DFT results

- monoclinic Ca₃Cu₂Ga₄ in C2/m, monoclinic: DFT-r2SCAN field gradient Vzz (Cu) 2.77 ×10²¹ V/m², field gradient's asymmetry (Cu) 0.57, quadrupole coupling size (Cu) 14.7 MHz, highest NQR line (Cu) 7.77 MHz
- monoclinic LiBaCoF₆ in P2₁/c, monoclinic: r2SCAN+U volume 13.1 Å³/atom; vs measured: volume = 13.24 Å³/atom (diffraction)
- Mg2AlTaN4 in Pmn21: DFT-r2SCAN volume 12.3 Å³/atom
- Ti4MoIn3 in P4/mmm: DFT-r2SCAN states at the Fermi level 0.56 per eV per atom
- orthorhombic TmAlGe in Cmcm, orthorhombic: DFT-r2SCAN formation energy -0.71 eV/atom
- orthorhombic BaPd₂Ag₁₀ in Fmmm, orthorhombic: DFT-r2SCAN reflectance (450 nm) 52 %, reflectance (550 nm) 62 %, reflectance (633 nm) 70 %, reflectance (650 nm) 71 %
- trigonal Tl₃PbMn₂Cl₉ in P3̄m1, trigonal: r2SCAN+U+rVV10 energy above hull 57 meV/atom, density 4.92 g/cm³, formation energy with spin-orbit coupling -1.306 eV/atom
- Ce2PaO6 in P-3m1: DFT-r2SCAN mean Bader charge (Ce) 2.31 e, mean Bader charge (Pa) 2.98 e, mean Bader charge (O) -1.27 e
- tetragonal La₂Au₄Zn₃Ga in P4̄m2, tetragonal: DFT-r2SCAN colour CIELAB (L*) 83, colour CIELAB (a*) 1, colour CIELAB (b*) 2, colour CIELAB (C*) 2
- monoclinic C₇H₆F₂ in P2₁/c, monoclinic: r2SCAN+rVV10 shifted to the HSE06 gap refractive index at 589 nm (along b) 1.58, refractive index at 589 nm (at 25° from a) 1.76, refractive index at 589 nm (at 38° from c) 1.84
- tetragonal Rb₂NaCmF₆ in I4/m, tetragonal: DFT-r2SCAN energy above hull 40 meV/atom, cohesive energy 4.61 eV/atom, density 5.09 g/cm³, net moment 7 μB per formula unit, formation energy with spin-orbit coupling -3.433 eV/atom
- tetragonal TlBC₄N₄ in I4₁/a, tetragonal: DFT-HSE06 calculated band gap 6.20 eV
- Pd5GaSb in P4/mmm: DFT-r2SCAN interband ε2 (0.5 eV) 21, interband ε2 (0.75 eV) 31, interband ε2 (1 eV) 62, interband ε2 (1.25 eV) 62, interband ε2 (1.5 eV) 48, interband ε2 (2 eV) 26
- tetragonal Zr₂Pt₂Ge in P4/mbm, tetragonal: DFT-r2SCAN interband ε2 (0.5 eV) 28, interband ε2 (0.75 eV) 51, interband ε2 (1 eV) 37, interband ε2 (1.25 eV) 34, interband ε2 (1.5 eV) 31, interband ε2 (2 eV) 27
- hexagonal VAs in P6̄m2, hexagonal: DFT-r2SCAN mean interband ε2 from 800 to 2500 nm 39
- orthorhombic C₃H₇MnNO₇ in P2₁2₁2₁, orthorhombic: r2SCAN+U+rVV10 energy above hull 227 meV/atom, density 1.90 g/cm³